DFT results

Q: What does hybrid DFT (HSE06) give for Hf1 Lu1 N1 O2 in I2₁2₁2₁?
A: The volume is 12.8 Å³ per atom.

Task: estimate the rVV10 result for GaSe in C2/m (remark: without LO-TO splitting).
Answer: highest zone-center phonon frequency 288 cm⁻¹
When GaSe (hexagonal layered, epsilon or beta polytype, P-6m2) is measured, the highest zone-centre phonon is 308.5 cm⁻¹ (single crystal, Raman scattering).